First-principles data

Calculations on AlB2-type ZrB2 in P6/mmm with SevenNet-0 (machine-learned potential) yield a volume of 10 Å3/atom. In experiments on ZrB2 (P6/mmm), the volume is 10.18 Å³/atom (diffraction). With PET-OMAD-S (machine-learned potential), we obtain for B11 ZrAg a volume of 19 Å3/atom. When it is measured, the volume is 19.85 Å³/atom (diffraction). Calculations on β-Sn in I41/amd (at 2 GPa) with LDA+SOC yield a volume of 26 Å3/atom. Experimentally, Sn (I41/amd) at ambient pressure has a volume of 27.06 Å³/atom (298 K, diffraction). Calculations on TaGe3 in I4/mmm, tetragonal with LDA yield a volume of 17 Å3/atom. Calculations on zinc blende ZnSe in F-43m, cubic (+0.75% biaxial strain in the (001) plane) with Stillinger-Weber (force field) yield a volume of 23 Å3/atom. Measurements on unstrained ZnSe (F-43m) find a volume of 22.55 Å³/atom (diffraction). With PET-OMAD-S (machine-learned potential), we obtain for antiperovskite Sc3InC a volume of 18 Å3/atom. Calculations on CsI in Fm-3m, cubic with GGA-PBE yield a volume of 61 Å3/atom. Experiment gives CsI (Pm-3m) a volume of 47.62 Å³/atom (diffraction). With CHGNet 0.3.0 (machine-learned potential), we obtain for delafossite AgInO2 in R-3m, rhombohedral (-0.5% biaxial strain in the (0001) plane) a volume of 15 Å3/atom. Experimentally, unstrained AgInO2 (R-3m) has a volume of 14.63 Å³/atom (diffraction).